compound	symmetry	system	measured	method	remark	result
PtHfS4	P2/m, #10	-4.5% uniaxial deformation along [001], cell otherwise fixed	-	MACE-MPA-0+D3(BJ) (machine-learned potential)	without LO-TO splitting	top optical phonon 358 cm-1
ordered Hf0.25Zr0.75O2	I-42m, #121	(001) in-plane biaxial strain of -1.2%	-	GGA-PBE	-	energy relative to the unstrained cell 5.618 meV/atom; mean in-plane stress, positive in tension -6.646 GPa
SnK4O4	P-1, #2	-1.5% biaxial strain parallel to (001), zero out-of-plane strain	-	GGA-PBEsol	-	mean electron mass 0.46 m_e
D03 W3Ta	-	-	-	MACE-MPA-0 (machine-learned potential)	-	energy of formation -0.08 eV/atom
rutile IrO2	-	-	volume 10.68 Å³/atom (diffraction)	SCAN	-	volume 10.6 Å³/atom
GaAlPSb	P3m1	-	-	optB86b-vdW	-	volume 24.7 Å³/atom
ordered Hf0.5Ti0.5O2	Pc, #7	using the HfZrO4 cell parameters	-	GGA-PBEsol	-	calculated smallest direct gap 2.833 eV
AlGa2P2Sb	P3m1, #156	-	-	r2SCAN+rVV10	without LO-TO splitting	top optical phonon 431 cm-1
SnMg2SiN4	C2, #5	-	-	GGA-PBEsol	-	calculated band gap 2.19 eV
CdFeSb2S2	Pm, #6	-	-	GGA-PBEsol	-	energy of formation -0.19 eV/atom
OsTiP	P-62m, #189	(10-10) in-plane biaxial strain of -3%	unstrained OsTiP (C22 (Fe2P type), P-62m): band gap 0 eV (a metal, no gap)	vdW-DF2	-	calculated band gap 0.00 eV
BiIn2SbSe3Te3	-	isolated sheet, using the BiAs2SbSe3Te3 cell parameters	-	DFT-LDA	doubtful	work function 5.78 eV
Ga3NP2	P3m1, #156	-	-	revPBE	-	volume 18.5 Å³/atom
Sn3Au3Si	Cm, #8	-	-	PET-OMat-S (machine-learned potential)	-	volume 23.4 Å³/atom
TaSiC2	R3m, #160	uniaxially strained by -0.8% along [1-100]	-	GGA-PBE	-	density of states within about 0.2 eV of the Fermi level 0.395 states/eV per atom; mean Fermi velocity 3.601 10⁵ m/s; energy relative to the unstrained cell 0.962 meV/atom; uniaxial stress, positive in tension -2.669 GPa
TiNbO4	Pmma	-2.25% uniaxial strain along [010]	-	SCAN	doubtful: the average over energy may be far from the value at the Fermi level itself, and can even change the other way	density of states within about 0.4 eV of the Fermi level 0.602 states/eV per atom
Cu2YLaO4	C2/m, #12	-	-	SevenNet-0 (machine-learned potential)	-	bulk modulus 104 GPa
Ti2Hf2CN3	R3m, #160	-	-	GGA-PBE	-	density of states within about 0.2 eV of the Fermi level 0.364 states/eV per atom
NiAs-type MoN	-	uniaxially strained by -4.5% along [0001]	unstrained MoN (P63mc): volume 10.01 Å³/atom (diffraction)	DFT-LDA	-	volume 9.5 Å³/atom
Sc2S2Se	I-4m2	at 3 GPa	-	DFT-LDA	-	lattice constant a 3.715 Å; lattice constant c 15.90 Å; density 3.525 g/cm³; mean distance to the nearest neighbour 2.449 Å; shortest distance from Se to its first shell of neighbours 2.627 Å; longest distance from Se to its first shell of neighbours 2.627 Å
ScLiSTe	Pmm2, #25	(001) in-plane biaxial strain of -3%	-	GGA-PBEsol	-	volume 21.0 Å³/atom
SnGeSb4Se8	Cm, #8	uniaxially strained by +0.5% along [100]	-	GGA-PBE	-	volume 29.3 Å³/atom
B2NAs	P-6m2, #187	-	-	rev-vdW-DF2	doubtful	calculated band gap 0.39 eV
marcasite-type RuSb2	-	(100) in-plane biaxial strain of +1.5%	-	GGA-PBEsol	-	lowest optical phonon at the zone centre (negative if imaginary) 89.08 cm⁻¹
Sn3TiTe8	R-3m, #166	-	-	SevenNet-0 (machine-learned potential)	-	lowest optical phonon at the zone centre (negative if imaginary) 19.65 cm⁻¹
layered hexagonal ScN	-	-	ScN (Fm-3m): volume 11.39 Å³/atom (diffraction)	PET-OMAD-S (machine-learned potential)	-	volume 13.1 Å³/atom
ZrMn2GeO6	R3, #146	-	-	rigid-ion Morse (force field)	-	bulk modulus 194 GPa
InB7N8	Amm2	-	-	rev-vdW-DF2	-	volume 9.7 Å³/atom
beta-Si3N4	P63/m	started as P63	formation enthalpy -828 kJ/mol (powder, 298.15 K, fluorine combustion calorimetry)	SCAN	doubtful: it includes the strain energy of another functional's geometry	energy of formation -1.34 eV/atom
ferroelectric LiNbO3	R3c	-	-	GGA-PBEsol	doubtful	mean electron mass 1.34 m_e
CrSb2	Fdd2	-3% biaxial strain in the (010) plane	unstrained CrSb2 (Pnnm): volume 22.59 Å³/atom (diffraction)	GGA-PBE	-	volume 22.0 Å³/atom
B2 AlIr	-	-	-	r²SCAN	doubtful	density of states within about 0.2 eV of the Fermi level 0.215 states/eV per atom